triclinic CuMg4O5 (P1, #1) by r²SCAN+U (remark: the magnetic order is undecided) → net magnetization 0.10 Bohr magnetons per atom
rhombohedral CuHf2N3 (R-3m, #166) by HSE06 hybrid DFT → net magnetization 0.00 Bohr magnetons per atom
monoclinic Ca8Cd7As6Se6 (Pm, #6), (10-2) surface plane by r²SCAN+rVV10 → specific surface energy 0.55 J/m²
InRuO4 (P21/c) by r2SCAN meta-GGA → bulk modulus B 200 GPa
orthorhombic NdBCSe (Cmce, #64), (100) surface plane by r²SCAN+rVV10 → specific surface energy 0.40 J/m²
Gd12YCu3O24 (P-1), (01-1) surface by r2SCAN meta-GGA (remark: may be polar) → specific surface energy 1.03 J/m²
orthorhombic HgHfO3 (Pnma, #62) by DFT (PBEsol) → shear elastic modulus 62 GPa, modulus of elasticity in tension 166 GPa
cubic Ca6GeO8 (Fm-3m, #225), ion: Cu, by: interstitial, directions: 1 by HSE06 (on a learned potential's structures, which DFT didn't relax again where its forces were small, with any size correction from that potential's own relaxations, and in HSE06's lattice) → lowest barrier to long-range interstitial Cu migration with the HSE06 hybrid functional 3.50 eV
rhombohedral CsBSe2 (R-3c, #167) by HSE06 hybrid DFT → calculated minimum direct band gap 3.39 eV, calculated band gap including spin-orbit coupling 3.39 eV, mass density 3.46 g/cm3, E_hull (compound itself excluded from the hull) 7 meV atom⁻¹
β-Y2Si2O7 (C2/m) by r²SCAN+rVV10 → mean atomic volume 12.9 Å^3/atom [measured: volume = 12.92 Å³/atom (280 K, diffraction)]
K2Mg2Se2S (I-4m2) by HSE06 hybrid DFT → net magnetization 0.00 Bohr magnetons per atom
Nb2O3 (R-3), (10-11) surface by r2SCAN meta-GGA (remark: on (10−11), next to Nb) → r2SCAN activation energy for CH4 dissociation from the gas phase 0.77 eV, dissociation barrier of adsorbed CH4 (r2SCAN) 1.00 eV, ETS(CH4 dissociation, r²SCAN) 0.77 eV, CH4 dissociated-state energy with the fragments next to each other (r2SCAN meta-GGA) 0.09 eV
O3-NaCoO2 (R-3m) by r²SCAN+U → mass density 5.08 g/cm3, E_hull (compound itself excluded from the hull) -68 meV atom⁻¹
triclinic Tl2WO4 (thallium tungstate) (P-1, #2), (001) surface plane by r²SCAN+rVV10 → specific surface energy 0.30 J/m²
rhombohedral K2CoTe3O12 (R-3m, #166) by r²SCAN+U → net magnetization 0.00 Bohr magnetons per atom
LaTaO4 (P2/c) by HSE06 hybrid DFT → ΔHf -3.36 eV atom⁻¹